Calculated properties

With r2SCAN meta-GGA, we obtain for ordered GaAs0.5Sb0.5 in P3m1, #156 a volume of 25.8 Å³ per atom.

With DFT (PBE), we obtain for Bi2Ge2O7 in Fd-3m, #227 a volume of 12.4 Å³ per atom.

With BLYP, we obtain for BaTiSO2 in P4/mmm, #123 a volume of 17.2 Å³ per atom.

Calculations on Zn3SSe2 in Cmc21 with DFT (PBEsol) yield a volume of 21.3 Å³ per atom.

Calculations on akimotoite (MgSiO3) in R-3, #148 with r2SCAN meta-GGA yield a volume of 8.7 Å³ per atom. When it is measured, the volume is 8.75 Å³/atom (diffraction).

Calculations on CaPtGa in Pnma, #62 with PET-OMat-S (machine-learned potential) yield a volume of 20.4 Å³ per atom. In the lab, CaPtGa (Pnma) shows a volume of 20.14 Å³/atom (diffraction).

With EAM (force field), we obtain for NiCu2Al in P3m1, #156 a volume of 12.6 Å³ per atom.

Calculations on InGaPAs in R3m, #160 with DFT (PBE) yield a volume of 25.1 Å³ per atom.

With DFT (PBE), we obtain for YAl3PN3 in Cm, #8 a volume of 14.3 Å³ per atom.

Calculations on PdCoIr2Si8 in Cmmm, #65 with DFT-LDA yield a volume of 14.4 Å³ per atom.

With SevenNet-l3i5 (machine-learned potential), we obtain for K6SO5 in P31m a volume of 20.7 Å³ per atom.

With DFT (PBEsol), we obtain for WIrO4 in Cmmm a volume of 11.0 Å³ per atom.

Calculations on LaNiSi in I41md with PET-OMat-S (machine-learned potential) yield a volume of 20.4 Å³ per atom.

Calculations on Ta2O5 in Pmmn, #59 with MACE-MPA-0 (machine-learned potential) (remark: doubtful) yield a volume of 14.2 Å³ per atom. As measured, Ta2O5 (Pmmm) has a volume of 12.73 Å³/atom (diffraction).

With PET-OMat-S (machine-learned potential), we obtain for Ta3Ge2Si4 in C222, #21 a volume of 15.3 Å³ per atom.

With DFT (PBEsol), we obtain for RuTi in R-3m, #166 a volume of 14.1 Å³ per atom. In the lab, RuTi (Pm-3m) shows a volume of 14.42 Å³/atom (diffraction).

With Stillinger-Weber (force field), we obtain for Cd4SSeTe2 in Pmm2, #25 a volume of 29.9 Å³ per atom.

With MACE-MPA-0 (machine-learned potential), we obtain for Mn2Nb2O7 in C2/m, #12 (remark: not the ground state) a volume of 14.8 Å³ per atom.

With r2SCAN meta-GGA, we obtain for In2AlGaAs3Sb in Pmm2, #25 a volume of 27.0 Å³ per atom.

With PET-OMat-S (machine-learned potential), we obtain for L12 PdPt3 a volume of 15.5 Å³ per atom.

Calculations on Sc2Ge2Se2S3 in P3m1, #156 with DFT-LDA yield a volume of 20.4 Å³ per atom.

With DFT (PBEsol), we obtain for Sb2O3 in Pccn a volume of 16.2 Å³ per atom. Experimentally, it has a volume of 16.56 Å³/atom (diffraction).

With DFT (PBEsol), we obtain for CdZnS2 in R3m a volume of 21.8 Å³ per atom.

With rev-vdW-DF2, we obtain for TiPtSe2Te2 in Cm a volume of 23.8 Å³ per atom.

Calculations on LaZnSbO in P4/nmm with DFT (PBE) yield a volume of 21.7 Å³ per atom.

With PET-MAD-S 1.6 (machine-learned potential), we obtain for ordered Ga0.5Al0.5Sb in P3m1, #156 a volume of 29.2 Å³ per atom.

Calculations on wurtzite CdTe in P6_3mc, #186 with PET-OMat-S+D3(BJ) (machine-learned potential) yield a volume of 34.7 Å³ per atom. Experimentally, CdTe (F-43m) has a volume of 34.01 Å³/atom (diffraction).

Calculations on TaNbCN in P3m1 with MACE-MPA-0 (machine-learned potential) yield a volume of 11.3 Å³ per atom.

With DFT (PBE), we obtain for ReSTe in F-43m, #216 a volume of 21.9 Å³ per atom. In experiments on it, the volume is 21.19 Å³/atom (diffraction).

Calculations on TiMnB in Fmmm, #69 with SevenNet-l3i5 (machine-learned potential) yield a volume of 10.1 Å³ per atom.

With DFT (PBEsol), we obtain for ordered In0.75Ga0.25Sb in P-43m, #215 a volume of 32.8 Å³ per atom.

Calculations on PbSnSSe in P4/mmm with PET-OMAD-S (machine-learned potential) yield a volume of 26.1 Å³ per atom.